Calculated properties

compound	space group	case	functional	remark	highest zone-center phonon [cm-1]	lab value
Ag₃Mg	Pmmn	-	PET-MAD-S 1.6 (machine-learned potential)	without LO-TO splitting	214	-
Al₄CoTa₂	Cm	-	PET-OMat-S (machine-learned potential)	without LO-TO splitting	355	-
Cu₃Ti₂	Cmcm	-	MACE-MPA-0 (machine-learned potential)	without LO-TO splitting	235	-
CaIn₂Po₄	I422	-	PET-MAD-S 1.6 (machine-learned potential)	without LO-TO splitting	164	-
trigonal Te	-	-	PET-MAD-S 1.6 (machine-learned potential)	doubtful: it relaxed to a cell whose proportions differ from the given one's by over 8%; without LO-TO splitting	138	highest zone-centre phonon = 140 cm⁻¹ (trigonal, 300 K, Raman scattering)
Fe₅Pt₂	C2/m	-	MACE-MPA-0 (machine-learned potential)	without LO-TO splitting	236	-
PdPtZr₁₀	C2/m	-	EAM (force field)	without LO-TO splitting	210	-
Hg₄MnSe₄Te	I-4	-	GGA-PBEsol	without LO-TO splitting	215	-
Cd₂LiScTe₄	I-42m	-	r²SCAN	without LO-TO splitting	295	-
LiRhSnTi	F-43m	-	LDA	without LO-TO splitting	421	-
BeCu₂PbSe₄	I-42m	-	PET-OMAD-S (machine-learned potential)	without LO-TO splitting	509	-
Ag₂BeGeS₄	I-42m	-	GGA-PBEsol	without LO-TO splitting	559	-
Ge₂MgNi	Cmcm	-	MACE-MPA-0 (machine-learned potential)	without LO-TO splitting	265	-
Cd₆S₃Te₄Zn	R3m	-	Stillinger-Weber (force field)	without LO-TO splitting	353	-
Pt5Rh3	R-3m	-	MACE-MPA-0 (machine-learned potential)	without LO-TO splitting	210	-
CdBiSeS	R3m	-	PET-OMat-S (machine-learned potential)	without LO-TO splitting	169	-
P₄Ru	C222₁	-	MACE-MPA-0 (machine-learned potential)	without LO-TO splitting	454	-
CS₂	Pnma	under 2 GPa pressure	rVV10	without LO-TO splitting	1504	CS2 (Cmce) at ambient pressure: highest zone-centre phonon = 1530 cm⁻¹ (ATR infrared)
ordered SrZnGe₀.₅Sn₀.₅	P-6m2	-	GGA-PBEsol	without LO-TO splitting	218	-
La2Pd3CuIn4	P-4m2	-	PET-OMAD-S (machine-learned potential)	without LO-TO splitting	205	-
ordered Sn₀.₁₂₅Ge₀.₈₇₅Se₀.₁₂₅Te₀.₈₇₅	Cm	-	PET-OMat-S (machine-learned potential)	without LO-TO splitting	178	-
AuCa₂Pt	Amm2	under uniaxial strain of -1.2% in the [100] direction	CHGNet 0.3.0 (machine-learned potential)	without LO-TO splitting	153	-
AlBi₄In₄P	Imm2	-	PET-OMAD-S (machine-learned potential)	without LO-TO splitting	306	-
CrNb₈	I4/mmm	-	PET-OMat-S (machine-learned potential)	without LO-TO splitting	203	-
C₅H₄N₂O₂	P2₁/m	under 4 GPa pressure	r²SCAN+D3(BJ)	without LO-TO splitting	3336	-
Cu₂Yb	Fd-3m	-	PET-OMat-S (machine-learned potential)	without LO-TO splitting	236	-
Lu₃Ru₄Zr	C2/m	-	GGA-PBEsol	without LO-TO splitting	197	-
AgPtRu₆	P2/m	-	HSE06	without LO-TO splitting	251	-
Cr3Fe	P63/mmc	-	MEAM (force field)	without LO-TO splitting	209	-
Rb2Si3Te5	C2/m	-	GGA-PBEsol	without LO-TO splitting	313	-
Al₃RuTa₂	P6₃/mmc	-	MACE-MPA-0 (machine-learned potential)	without LO-TO splitting	438	-
AgCu₂	C2/m	-	EAM (force field)	without LO-TO splitting	246	-